Calculated properties

According to HSE06, HfGeSe3 [#62] has a calculated E_gap of 1.31 eV.

At the r2SCAN level, PbSb2O6-type CaSb2O6 [#162] shows a cell volume per atom of 13.4 Å³ per atom. As measured, it has a volume of 13.27 Å³/atom (294 K, diffraction).

According to r2SCAN, the (22-1) surface of NaScGe2O6 [C2/c] has an E_surf of 1.04 J m-2.

At the r2SCAN level, Sn4Mg4Ba3 [#71] shows a crystal density of 4.83 g/cc, an energy above the convex hull of competing phases of 24 meV per atom, a cohesive energy per atom of 2.98 eV per atom and a total density of states (TDOS) at EF of 0.11 per eV per atom.

At the r2SCAN+rVV10 level, ReY3C3 [#63] shows a formation enthalpy of -0.54 eV per atom.

At the r2SCAN level, Sc3SiC [P4/mbm] shows a total magnetic moment per atom of 0.00 μB/atom.

At the r2SCAN+rVV10, against HSE06's band edges level, the point defect Mo_Ag in HgAg2SiTe4 [#121] shows a depth ΔE of the deepest defect level from the closer of Ec and Ev of 0.24 eV, a defect-related photoluminescence (PL) peak energy of 0.29 eV and a classical barrier for nonradiative carrier capture of 0.14 eV.

According to RPBE, the V9NiO15 (01-2) surface [#2] (slab: large) has an adsorption energy of CO calculated with the RPBE functional of -1.50 eV.

At the r2SCAN level, Nb15IrN16 [#42] shows a crystal density of 8.77 g/cc, an energy above the convex hull of competing phases of 161 meV per atom, a cohesive energy per atom of 6.76 eV per atom and a total density of states (TDOS) at EF of 0.20 per eV per atom.

According to DD-r2SCANH with spin-orbit coupling, CdZn4S5 [Cmc21] has a DD-r2SCANH minimum direct gap minus fundamental gap of 0.00 eV.

According to r2SCAN+rVV10, Tl2SnSb2Te6 [P-31m] has a cell volume per atom of 34.8 Å³ per atom.

According to band alignment (HSE06, as a correction to r2SCAN+rVV10), the SnMg2GeP4 (110) surface [#82] has a minimum band offset relative to silicon (HSE06) of 0.35 eV, a HSE06 hole barrier Φh from Si at the lowest-energy surface of 0.35 eV and a CBO vs Si (HSE06, most stable facet) of 0.76 eV.

According to r2SCAN, rhombohedral GaF3 (without spin polarization) has a cell volume per atom of 11.5 Å³ per atom. Experimentally, GaF3 (R-3c) has a volume of 11.77 Å³/atom (293 K, diffraction).

According to r2SCAN, HgK2O2 [#139] has an electronic part of the relative permittivity at the r²SCAN level of 2.98.

According to HSE06, SrO3 [#41] has a calculated Eg^dir of 4.50 eV.

At the r2SCAN+rVV10 level, the TiZr2O6 (211) surface [#60] shows an E_surf of 1.51 J m-2.

According to r2SCAN, the theta-Ga2Cu (101) surface has an OH adsorption energy (r2SCAN) of -0.35 eV, an OOH adsorption energy (r2SCAN) of 3.23 eV and an E_ads(OH) − E_ads(OOH) (r2SCAN) of -3.581 eV.

According to r2SCAN, LaYAu3 [P4/nmm] has a bulk modulus B0 of 84 GPa.

At the r2SCAN level, Al2SiTe [#122] shows an electronic part of the relative permittivity at the r²SCAN level of 9.68.

According to r2SCAN+rVV10, As2Te3 [P21/c] has a total magnetic moment per atom of 0.00 μB/atom.

According to r2SCAN+rVV10, stannite-type CdCu2GeTe4 has a cell volume per atom of 28.2 Å³ per atom.

According to r2SCAN+D4, the (0001) surface of GeSb2Te4 [R3m] has an E_surf of 0.14 J m-2.

According to r2SCAN+rVV10, Mg2CdSe3 [Cc] has an Eb (hydrogenic donor) of 51.6 meV, an aB* of a hydrogen-like donor of 18.7 angstrom and an effective static dielectric constant seen by a point charge of 7.5.

At the r2SCAN+rVV10, harmonic level, CdAg2GeSe4 [#82] shows a lowest Γ-point optical phonon frequency (r2SCAN, negative if imaginary) of 3 cm^-1, a highest Γ-point phonon frequency without LO-TO splitting (r2SCAN) of 262 cm^-1, an ω_min at cell-doubling q-points (r2SCAN, negative if imaginary) of 16 cm^-1, a wavenumber of the largest imaginary mode at the r²SCAN level (written as negative, 0 if absent) of 0 cm^-1, a phonon cutoff frequency from r2SCAN of 275 cm^-1 and an average phonon frequency (r2SCAN) of 129 cm^-1.